DFT results

monoclinic Pt$_3$TiSi$_3$Ge [Pm] / MACE-MPA-0 (machine-learned potential) / G$_{VRH}$ 50.31 GPa / Young's modulus (Voigt–Reuss–Hill average) 135.1 GPa
ZrSnS2Se2 [C2], +1.5% uniaxial strain along [010] / PET-OMat-S (machine-learned potential) / strain-induced change in total energy 0.253 meV/atom / axial stress under uniaxial loading (tensile positive) 0.161 GPa
trigonal AgSbCl$_4$ [P3m1] / DFT-LDA (remark: doubtful: the cell is unstable against strain in DFT) / C11 38.63 GPa / C12 37.36 GPa / C13 12.85 GPa / C33 18.50 GPa / C44 4.79 GPa
rhombohedral Ga$_2$CS [R3m], +1% strain applied along the [0001] axis / r2SCAN+D3(BJ) / cell volume per atom 16.2 Å³ per atom
cubic Ti$_2$CrMn [Fm-3m] / MACE-MPA-0 (machine-learned potential) / min. optical phonon freq. at Γ (imag. as negative) 198.2 1/cm
Fe2PtPdNi8 [Pm] / EAM (force field) (remark: without LO-TO splitting) / highest-frequency Γ mode without LO–TO splitting 298 1/cm
Ge / DFT (r2SCAN) / G$_{VRH}$ 55.17 GPa / Young's modulus (Voigt–Reuss–Hill average) 132.6 GPa / C11 128.8 GPa / C12 46.85 GPa / C44 67.35 GPa [measured: shear modulus 55 GPa (polycrystal, 298 K), Young's modulus 132 GPa, C11 129 GPa (cubic, single crystal, 298 K), C12 48.2 GPa (single crystal, 298 K, adiabatic), C44 67 GPa (single crystal, 293 K, ultrasonic)]
orthorhombic NbNaO$_3$ [Amm2] / PBE0@PBE / calculated direct gap E$_g$,dir 5.499 eV [measured: NbNaO3 (Pbcm): smallest direct gap 4.45 eV (295 K, spectroscopic ellipsometry)]
Au$_2$FeSiS$_4$, two-dimensional (2D) nanosheet / DFT (PBE) / max. atomic spin moment m$_s$ 3.106 μB
GeSiO4 [C2], +2.4% uniaxial strain along [100], other dimensions held / SevenNet-l3i5 (machine-learned potential) / strain-induced change in total energy 1.939 meV/atom / axial stress under uniaxial loading (tensile positive) 1.637 GPa
rhombohedral GaInO$_3$ [R-3c] / MACE-MPA-0+D3(BJ) (machine-learned potential) / formation energy -1.85 eV atom⁻¹
monoclinic In$_3$Sc$_2$YN$_6$ [C2/m], under biaxial strain of +1.5% in the (010) plane / revTPSS / directionally averaged hole effective mass (harmonic mean) 0.560 m₀
TiN, in the unit cell of HfN / optB88-vdW / bulk modulus 107 GPa [measured: unstrained TiN (rock-salt, Fm-3m): bulk modulus 318 GPa]
rutile SnO2 [P42/mnm], at 6 GPa / DFT (PBEsol) / enthalpy difference with respect to the P6222 structure -840.0 meV/atom
hexagonal Cd$_2$Li [P6/mmm], in the unit cell of LiAg$_2$ / DFT-LDA / electronic density of states near the Fermi level (within about 0.2 eV) 0.232 states/eV per atom / average Fermi velocity 11.38 10⁵ m/s
tetragonal TaLuO$_4$ [P-4m2] / DFT (PBE) / directionally averaged hole effective mass (harmonic mean) 1.475 m₀
Ca8MnSi2O14 [C2] / PBE+U / cell volume per atom 12.8 Å³ per atom
trigonal GaInPAs [P3m1], under an applied pressure of 1 GPa / DFT (PBEsol) / lattice parameter along the a axis 4.034 Å / lattice parameter c 6.715 Å / D$_{calc}$ 5.095 g cm⁻³ / mean nearest-neighbor separation 2.459 Å / shortest P–neighbor distance in the first coordination shell 2.432 Å / largest P–ligand distance in the first coordination shell 2.535 Å
tetragonal PbSi$_3$Ge$_4$ [P-4m2] / DFT (PBEsol) / D$_{calc}$ 5.130 g cm⁻³ / mean nearest-neighbor separation 2.455 Å / lattice parameter along the a axis 4.036 Å / lattice parameter c 11.56 Å / mean bond length between the Pb site and its 4 nearest neighbours 2.651 Å
tetragonal PbHfBa$_2$O$_6$ [P4/mmm] / DFT (PBEsol) / cell volume per atom 15.1 Å³ per atom
trigonal Na$_2$BaS$_2$ [P-3m1] / r2SCAN+D3(BJ) (remark: without LO-TO splitting) / highest-frequency Γ mode without LO–TO splitting 232 1/cm
CaAu2Cd [Fm-3m] / PET-OMat-S (machine-learned potential) / formation energy -0.59 eV atom⁻¹
NbWO5 [I4mm], at 2 GPa / DFT (PBE) / electronic density of states near the Fermi level (within about 0.2 eV) 0.278 states/eV per atom
orthorhombic ZrSiO$_4$ [Cmc2$_1$] / DFT (PBEsol) / cell volume per atom 23.4 Å³ per atom [measured: ZrSiO4 (I41/amd): volume 10.90 Å³/atom (diffraction)]
PtTe2 [Pa-3] / DFT (PBE) / calculated VBM–CBM gap 0.00 eV [measured: PtTe2 (1T monolayer, P-3m1): band gap 0.51 eV (monolayer, film, scanning tunneling spectroscopy)]
rhombohedral ordered GaP$_{0.4}$As$_{0.6}$ [R3m] / HSE03 / calculated direct gap E$_g$,dir 1.620 eV [measured: GaP0.4As0.6 (alloy, F-43m): band gap 1.91 eV (300 K)]
Ba2YNbO6 [Fm-3m], +1.5% uniaxial strain along [111], other dimensions held / DFT (PBE) / static dielectric constant 98.2 [measured: unstrained Ba2YNbO6 (Fm-3m): static permittivity 29 (ceramic, 300 K, at 4.9 GHz)]
orthorhombic Ti$_2$SnPb$_3$O$_9$ [Cmmm] / SevenNet-l3i5+D3(BJ) (machine-learned potential) / formation energy -2.06 eV atom⁻¹
rhombohedral WLa$_2$MgO$_6$ [R-3], under biaxial strain of +3.6% in the (11-20) plane / DFT (r2SCAN) / cell volume per atom 12.8 Å³ per atom
orthorhombic ordered PbS$_{0.25}$Se$_{0.75}$ [Imma] / DFT-LDA / formation energy -0.58 eV atom⁻¹
trigonal AlGaNP [P3m1], -1% strain applied along the [11-20] axis / DFT (PBEsol) / min. optical phonon freq. at Γ (imag. as negative) 109.0 1/cm
monoclinic ordered Sn$_{0.75}$Ge$_{0.25}$O$_2$ [C2/m], under biaxial strain of +1% in the (001) plane / CHGNet 0.3.0+D3(BJ) (machine-learned potential) / strain-induced change in total energy 1.232 meV/atom / average in-plane stress (tensile positive) 1.653 GPa